Computed values

1. orthorhombic niobium digermanide (NbGe2) (Pnma): r2SCAN meta-GGA V/N 17 Å³ per atom
2. orthorhombic CuInS4Sn (Imma): r2SCAN meta-GGA V/N 21 Å³ per atom
3. tetragonal B2N4Pb2Sr7 (P4/nmm): r2SCAN+rVV10 V/N 24 Å³ per atom
4. rhombohedral GeMg2O6Ti (R3): r2SCAN meta-GGA V/N 10 Å³ per atom
5. orthorhombic Ga5Rh6Ta (Cmmm): r2SCAN meta-GGA V/N 14 Å³ per atom
6. cubic BeCo (Pm-3m), spin polarization neglected: r2SCAN meta-GGA V/N 8 Å³ per atom [experimental value: BeCo (Pm-3m): volume = 8.85 Å³/atom (diffraction)]
7. trigonal BeGaRu3Si (P3m1): r2SCAN meta-GGA V/N 12 Å³ per atom
8. monoclinic As12EuISb11Te35 (Cm): r2SCAN+rVV10 V/N 32 Å³ per atom
9. hexagonal Hf5N4Zn2 (P6_3/mmc): r2SCAN meta-GGA V/N 13 Å³ per atom
10. cubic Ga24In7P32Re (P-43m): r2SCANh V/N 21 Å³ per atom
11. orthorhombic Al3Ba6IrLa2O15 (Cmc2_1): r2SCAN meta-GGA V/N 16 Å³ per atom
12. CuCo2O4H (P321): r2SCAN+U V/N 9 Å³ per atom